Q: What does PET-MAD-S 1.6 (machine-learned potential) give for tetragonal ordered Sn0.5Ge0.5 (space group I-4m2, No. 119)?
A: The atomic volume is 23.4 A^3/atom.

Task: estimate the DFT (PBE) result for thortveitite-type Lu2Si2O7.
Answer: atomic volume 12.7 A^3/atom
As measured, it has a volume of 12.51 Å³/atom (293 K, diffraction).

Q: What does DFT (PBEsol) give for orthorhombic AlCuRh (space group Fmmm, No. 69)?
A: The mean density of states in a window of roughly ±0.2 eV centred on E_F is 0.608 states/eV per atom.

Task: estimate the DFT (PBEsol) result for Ge2SiN4 (space group P21/m) (-2% uniaxial strain along [100]).
Answer: computed band-gap energy 2.76 eV

Q: What does r2SCAN+rVV10 give for trigonal Sn6S (space group P-31c, No. 163) (remark: doubtful)?
A: The mean density of states in a window of roughly ±0.4 eV centred on E_F is 0.437 states/eV per atom.

Task: estimate the DFT (PBEsol) result for C54 NbSi2 (space group Fddd).
Answer: mean density of states in a window of roughly ±0.2 eV centred on E_F 0.325 states/eV per atom

Task: estimate the DFT (PBE) result for ζ-Mn2N (+1.2% uniaxial strain along [001]).
Answer: a-axis length 4.373 angstrom, length of lattice vector b 5.526 angstrom, c 4.874 angstrom, ρ 6.987 g/cc, mean nearest-neighbour distance 1.924 angstrom and shortest bond length from Mn to its first coordination sphere 1.924 angstrom
As measured, unstrained Mn2N (phase not stated) has a density of 6.51 g/cm³ (X-ray).

Q: What does PBE+U give for monoclinic VCr3Na3O8 (space group C2/m, No. 12)?
A: The formation energy per atom is -2.31 eV/atom.

Task: estimate the DFT (r2SCAN) result for Cd3Hg3Zn2Se8 (space group Cmm2) (+1.6% biaxial strain in the (001) plane).
Answer: E(ε) − E(0) 2.034 meV atom⁻¹ and half-trace of the in-plane stress tensor (compression negative) 0.735 GPa

Task: estimate the rVV10 result for hexagonal ordered W0.5Mo0.5Te2 (space group P-6m2, No. 187) (+0.8% uniaxial strain along [1-100]).
Answer: a-axis length 3.617 angstrom, c 14.22 angstrom, ρ 8.184 g/cc, mean nearest-neighbour distance 2.767 angstrom, shortest bond length from W to its first coordination sphere 2.769 angstrom and d_max from W to its first coordination shell 2.775 angstrom

Q: What does DFT (PBEsol) give for monoclinic InGa2BN4 (space group Pm, No. 6)?
A: The a-axis length is 5.120 angstrom, the length of lattice vector b is 3.115 angstrom, the c is 5.419 angstrom, the ρ is 6.171 g/cc, the mean nearest-neighbour distance is 1.778 angstrom and the β (conventional cell) is 90.39 degrees.

Q: What does DFT (PBEsol) give for tetragonal ordered Hf0.5Zr0.5C (space group P4/mmm, No. 123)?
A: The compression modulus is 246 GPa.